Calculated properties

rhombohedral InGa2AlO6 [R3, no. 146], R3 order with 46% unlike pairs by DFT (PBE) (remark: doubtful: it includes the strain energy of another functional's geometry) => configurational energy relative to the ordered R3 structure containing 54% unlike pairs 9.397 meV atom⁻¹
rhombohedral LiBi6Se8 [R-3, no. 148] by PET-OMAD-S (machine-learned potential) => shear modulus (VRH average) 12.95 GPa, VRH-averaged elastic modulus E 34.77 GPa, elastic tensor component C11 54.44 GPa, elastic tensor component C12 22.18 GPa, elastic tensor component C13 27.88 GPa, elastic tensor component C33 69.46 GPa
tetragonal Sr2TiSnO6 [P4/mmm, no. 123], at 2 GPa by PBE+U => volume 12.9 Å^3/atom
Pb2TiBiO6 [Fm-3m], at 4 GPa by PET-OMat-S (machine-learned potential) => volume 14.2 Å^3/atom
TiSn2S6, 2D sheet by RPBE => CBM depth below vacuum 5.64 eV
tetragonal hafnium(IV) selenide (HfSe2) [P4_2/nmc, no. 137], at 1.5 GPa by r2SCAN meta-GGA => computed Eg^dir 0.557 eV; vs observed: HfSe2 (1T, P-3m1) at ambient pressure: smallest direct gap = 2.02 eV (reflectivity)
cubic Cs2LiInCl6 [Fm-3m, no. 225] by DFT (PBE) => volume 28.7 Å^3/atom; vs observed: Cs2LiInCl6 (R-3m): volume = 28.02 Å³/atom (diffraction)
antifluorite dimagnesium stannide by DFT-LDA => average DOS within approximately ±0.2 eV of the Fermi level 0.072 states/eV per atom
trigonal NiCuIn [P3m1, no. 156] by DFT (PBEsol) => average DOS within approximately ±0.2 eV of the Fermi level 0.456 states/eV per atom
rhombohedral Sr2Cl2BrI [R3m, no. 160], +3.6% biaxial strain in the (0001) plane, other dimensions held by HSE06@PBE => computed Eg^dir 5.013 eV
MnNi2Cu2 [I4/mmm] by DFT (PBEsol) => magnetic moment per atom 0.79 μB/atom
tetragonal yttrium orthotantalate (YTaO4) [I4_1md, no. 109] by DFT (PBE) (remark: without LO-TO splitting) => highest Γ-point phonon frequency 801 1/cm; vs observed: YTaO4 (C2/c): highest zone-centre phonon = 825 cm⁻¹ (powder, Raman at room temperature)